Ga3AlP4 [P3m1], on the lattice of Ga3AlAs4
functional: r²SCAN
mean distance to the nearest neighbour: 2.452 Å
mean distance from the P site to its 4 nearest neighbours: 2.456 Å

Ge2InS5Sb, freestanding sheet
functional: AM05
mean electron mass: 0.22 m_e

In5N2Sb3 [I-4m2, no. 119], ε_biax = +1.6% in the (001) plane
functional: r²SCAN
density of states within about 0.2 eV of the Fermi level: 0.314 states/eV per atom

AgCu7O4 [P2/m, no. 10]
functional: MACE-MPA-0+D3(BJ) (machine-learned potential)
volume: 13.2 Å³/atom

Cu2O [Pn-3m]
functional: PBEsol+SOC
Poisson's ratio (Hill average): 0.479
longitudinal speed of sound in a polycrystal: 4.681 km/s
transverse speed of sound in a polycrystal: 0.930 km/s
elastic Debye temperature: 136.2 K
lab value: Poisson's ratio 0.455 (Cu2O type, Hill average from single-crystal elastic constants, ultrasonic pulse), longitudinal speed of sound 4.5 km/s (single crystal), Debye temperature 182 K (298 K, from Debye-Waller factor, using heavy-atom mass only, X-ray diffraction)

BeSO4 [F-43m]
functional: r²SCAN
density: 1.971 g/cm³
mean distance to the nearest neighbour: 1.482 Å
lattice constant a: 7.074 Å
mean distance from the Be site to its 4 nearest neighbours: 1.606 Å
lab value: BeSO4 (tetragonal, I-4): density 2.443 g/cm³ (298 K)

Ru2CuAl6 [C2/m], at 10 GPa
functional: PBE
volume: 13.3 Å³/atom

D022 Al3Ta, uniaxial strain ε = +2% along [001]
functional: PBE
volume: 16.2 Å³/atom
lab value: unstrained Al3Ta (I4/mmm): volume 15.75 Å³/atom (293 K, diffraction)

GaAlSeS [P3m1], -1.2% biaxial strain in the (0001) plane
functional: r²SCAN+D3(BJ)
energy relative to the unstrained cell: 2.962 meV/atom
mean in-plane stress, positive in tension: -1.677 GPa

AlBP2 [C2/m], at 2 GPa
functional: optB88-vdW
volume: 14.6 Å³/atom

SnHfSi2O8 [Imm2], +1.6% biaxial strain in the (001) plane, other dimensions held
functional: HSE06@PBE
calculated smallest direct gap: 4.609 eV

AlCl3, freestanding sheet, ε_biax = +1% in plane
functional: PBE
hole mass (harmonic mean over directions): 2.127 m_e
energy relative to the unstrained cell: 0.886 meV/atom
mean in-plane stress, positive in tension: 0.516 N/m

lacunar spinel AlMo4S8 [F-43m, no. 216], ε_biax = +0.75% in the (001) plane
functional: LDA
largest spin moment on one atom: 0.000 μB

CO8Si3 [C2/m, no. 12]
functional: GW (G₀W₀@PBEsol)
calculated band gap: 5.29 eV

BaSrHf2O6 [Fm-3m]
functional: PBE
volume: 14.6 Å³/atom

ordered In0.5Al0.5 [R-3m, no. 166]
functional: r²SCAN
remark: without LO-TO splitting
top optical phonon: 204 cm-1

Mg2O3Zn [I4/mmm, no. 139]
functional: SevenNet-0 (machine-learned potential)
volume: 9.8 Å³/atom

ClLi4P [R-3m, no. 166]
functional: PBEsol
mean electron mass: 0.32 m_e

Cu2GaO4Sc [P-3m1, no. 164], +1.6% [0001] uniaxial strain, lateral dimensions fixed
functional: PBE+U
energy relative to the unstrained cell: 3.421 meV/atom
uniaxial stress, positive in tension: 5.930 GPa

GaN, freestanding sheet
functional: HSE06
calculated band gap: 3.44 eV

Te2Zr [Pa-3, no. 205]
functional: PET-MAD-S 1.6 (machine-learned potential)
remark: doubtful: it includes the strain energy of another functional's geometry
energy relative to the Cmce structure: 241.3 meV/atom

O4SiTi [P-3m1, no. 164]
functional: rigid-ion Morse (force field)
volume: 20.0 Å³/atom

InScSe2 [I4/mcm]
functional: LDA
remark: doubtful: the gap is so narrow that the bands may be inverted
hole mass (harmonic mean over directions): 0.367 m_e

Ca3Se4Zn [Pm-3m, no. 221]
functional: SevenNet-0 (machine-learned potential)
lowest optical phonon at the zone centre (negative if imaginary): -108.6 cm⁻¹

NbS4V, freestanding sheet, ε = +2% along the shortest lattice translation, zero transverse strain
functional: LDA
remark: doubtful
energy relative to the unstrained cell: 4.234 meV/atom
uniaxial stress, positive in tension: 2.122 N/m

ordered W0.5Mo0.5O3 [P4mm, no. 99]
functional: PBE
remark: doubtful
lattice constant c: 4.065 Å

ordered Ga1.5Al0.5NP [Cm, no. 8]
functional: PBEsol
energy of formation: -0.41 eV/atom

Ru3Sb [Pm-3m, no. 221]
functional: PBE
density of states within about 0.2 eV of the Fermi level: 1.829 states/eV per atom
shear modulus (Hill average): 65.64 GPa
Young's modulus (Hill average): 179.4 GPa
elastic constant C11: 290.9 GPa
elastic constant C12: 191.7 GPa
elastic constant C44: 79.18 GPa

SrCaTi2O6 [I-42m]
functional: PBEsol
remark: doubtful
mean electron mass: 0.83 m_e

InN [F-43m]
functional: LDA
volume: 15.4 Å³/atom
lab value: InN (P63mc): volume 15.39 Å³/atom (diffraction)

BaO6SnTi2 [Pmm2, no. 25]
functional: PBEsol
static permittivity: 44.3

ordered Cd0.75Zn0.25S0.5Se0.5 [Pm, no. 6]
functional: PBE
lattice constant a: 6.905 Å
lattice constant b: 4.183 Å
lattice constant c: 7.281 Å
density: 4.932 g/cm³
mean distance to the nearest neighbour: 2.514 Å
β of the conventional cell: 90.05 °